First-principles data

Cu2 I6 Rh1 (space group R-3) by r²SCAN+D3(BJ) -> formation energy -0.44 eV/atom
NdSF (space group P4/nmm), (100) surface, 9.7 Å film by r2SCAN meta-GGA -> calculated band gap 1.12 eV; vs observed: bulk NdSF (tetragonal, PbFCl type, P4/nmm): optical gap = 2.6 eV (diffuse reflectance)
Cr1 Ga1 Pd14 (space group P4/mmm), neutral B interstitial, vs. pure elements, 32 atoms/cell by r2SCAN meta-GGA -> formation energy -0.99 eV
PtGeSb (space group P21/c), (001) surface, 5.8 Å film by DFT-LDA -> density of states within about 0.2 eV of the Fermi level 0.223 states/eV per atom
Co2 Fe3 Pt1 (space group P-3m1), (10-10) surface, 3.5 Å thick film by HSE06 hybrid DFT -> work function 3.79 eV
Sr2Rh5Sb4 (space group Fmmm) by HSE03 -> density of states within about 0.4 eV of the Fermi level 0.445 states/eV per atom
Be2 Mg1 P2 (space group P-3m1), (11-20) surface, 5.4 Å thick film by LAK -> ionization energy 5.25 eV
Sr3GeO (space group Pnma), (001) surface, 3.5 Å film by HSE06 hybrid DFT -> calculated band gap 0.35 eV
LiO (space group P42/mnm) by PBEsol0 -> calculated widest gap near the Fermi level 6.072 eV, calculated gap between filled and empty levels 6.072 eV; vs observed: LiO (P63/mmc): optical gap = 3.0 eV (powder, 295 K, UV/Vis diffuse reflectance)
ThNCl (thorium nitride chloride) (space group P4/nmm), (101) surface, 10.5 Å thick film by HSE12+SOC -> electron affinity 1.78 eV
AgTaO3 (space group P4/mbm), (101) surface, 8.0 Å film by HSE06 hybrid DFT -> calculated band gap 3.68 eV
Ag2 Ba2 Ca3 (space group C2/m), (001) surface, 8.8 Å thick film by DFT (PBEsol) -> density of states within about 0.2 eV of the Fermi level 0.847 states/eV per atom